trigonal Ga<sub>3</sub>Al<sub>3</sub>As<sub>5</sub>Sb (P3m1) was studied in r²SCAN, where its atomic volume equals 23.8 Å³ per atom.
RuSi (P63/mmc) (started as wurtzite) was studied in PBEsol, where its atomic volume equals 16.7 Å³ per atom.
Within PET-MAD-S 1.6 (machine-learned potential), Sn5Ge (Cm) is found to have an atomic volume of 33.4 Å³ per atom.
Within SevenNet-0 (machine-learned potential), Zn2GeSiN4 (Pc) (-1% uniaxial strain along [001]) is found to have an atomic volume of 11.1 Å³ per atom.
Within PBEsol, tetragonal ordered Cd<sub>0.5</sub>Zn<sub>0.5</sub>S (P-4m2) (+2.25% (001) biaxial strain) is found to have an atomic volume of 22.2 Å³ per atom.
Within EAM (force field), Fe2CoPt (Pmm2) (-0.8% biaxial strain in the (001) plane) (remark: doubtful: it relaxed to a cell whose proportions differ from the given one's by over 8%) is found to have an atomic volume of 11.6 Å³ per atom.
cubic PdSi (F-43m) (P = 12 GPa) was studied in PBE, where its atomic volume equals 18.4 Å³ per atom. In experiments on PdSi (Pnma) at ambient pressure, the volume is 14.65 Å³/atom (diffraction).
rhombohedral HfSiC<sub>2</sub> (R3m) was studied in vdW-DF-cx, where its atomic volume equals 13.2 Å³ per atom.
wurtzite AlAs (+3% (0001) biaxial strain) was studied in GFN1-xTB (tight binding), where its atomic volume equals 22.7 Å³ per atom. Experimentally, unstrained AlAs (F-43m) has a volume of 22.67 Å³/atom (diffraction).
TiO<sub>2</sub>(B) (C2/m) (+3.6% [001] uniaxial strain) was studied in CHGNet 0.3.0 (machine-learned potential), where its atomic volume equals 12.4 Å³ per atom. As measured, unstrained TiO2 (P42/mnm) has a volume of 10.40 Å³/atom (diffraction).
hexagonal CaAuAs (P6<sub>3</sub>/mmc) (+1% (10-10) biaxial strain) was studied in PET-OMat-S (machine-learned potential), where its atomic volume equals 23.3 Å³ per atom.
InGaAl2Sb4 (P1) (P1 order with 50% unlike pairs) was studied in PBEsol, where its atomic volume equals 30.4 Å³ per atom.
monoclinic ordered Mg<sub>0.25</sub>Hg<sub>0.75</sub>Se (Pm) was studied in r²SCAN, where its atomic volume equals 28.8 Å³ per atom.
Within r²SCAN, orthorhombic W<sub>2</sub>GeSiTe<sub>8</sub> (Pmmm) is found to have an atomic volume of 28.7 Å³ per atom.
chalcopyrite MgSiAs2 (I-42d) was studied in CHGNet 0.3.0 (machine-learned potential), where its atomic volume equals 23.8 Å³ per atom.
Within PET-OMat-S (machine-learned potential), Ag6InSn (P4/mmm) (+2% biaxial strain in the (001) plane) is found to have an atomic volume of 19.3 Å³ per atom.
Within PBEsol, rhombohedral AlBi2FeO6 (R3) is found to have an atomic volume of 11.7 Å³ per atom.
Within PET-OMAD-S (machine-learned potential), orthorhombic W<sub>3</sub>Al (Immm) (+1.2% [001] uniaxial strain) is found to have an atomic volume of 15.4 Å³ per atom.
TaNbP2 (Pm) was studied in r²SCAN, where its atomic volume equals 17.9 Å³ per atom.
tetragonal MnFeNi (I4mm) (-1.5% (001) biaxial strain) was studied in MEAM (force field), where its atomic volume equals 11.6 Å³ per atom.
CuAu-ordered InGaSb2 (P-4m2) was studied in SevenNet-0 (machine-learned potential), where its atomic volume equals 33.3 Å³ per atom.
NiAs-type CrTe was studied in SevenNet-l3i5 (machine-learned potential), where its atomic volume equals 23.3 Å³ per atom. When it is measured, the volume is 21.31 Å³/atom (diffraction).
orthorhombic HfZrCrN<sub>3</sub> (Imm2) (P = 4 GPa) was studied in SevenNet-l3i5 (machine-learned potential), where its atomic volume equals 10.9 Å³ per atom.
Within r²SCAN, hexagonal ordered Ge<sub>0.75</sub>Si<sub>0.25</sub> (P-6m2) (+1% [0001] uniaxial strain) is found to have an atomic volume of 22.2 Å³ per atom.
Ta3VC4 (C2/m) (C2/m order) was studied in SevenNet-0 (machine-learned potential), where its atomic volume equals 10.7 Å³ per atom.
InWO3 (Pm-3m) (started as R3c) was studied in PBE, where its atomic volume equals 12.9 Å³ per atom.
rock-salt NbC (Fm-3m) was studied in PBE, where its atomic volume equals 11.2 Å³ per atom. Experiment gives it a volume of 11.16 Å³/atom (diffraction).
trigonal Sn<sub>5</sub>C (P3m1) was studied in PBE, where its atomic volume equals 30.1 Å³ per atom.
trigonal GeC (P3m1) (-3% (0001) biaxial strain) was studied in PBEsol+D3(BJ), where its atomic volume equals 11.3 Å³ per atom.
Within SevenNet-0 (machine-learned potential), hexagonal Cd<sub>2</sub>SbI (P-6m2) (P = 0.5 GPa) is found to have an atomic volume of 30.6 Å³ per atom.
tetragonal NaMnAs (P4/nmm) was studied in PBEsol, where its atomic volume equals 19.0 Å³ per atom. Experiment gives it a volume of 20.87 Å³/atom (diffraction).
Within PET-OMat-S (machine-learned potential), triclinic In<sub>2</sub>Al<sub>2</sub>As<sub>3</sub>P (P1) is found to have an atomic volume of 25.6 Å³ per atom.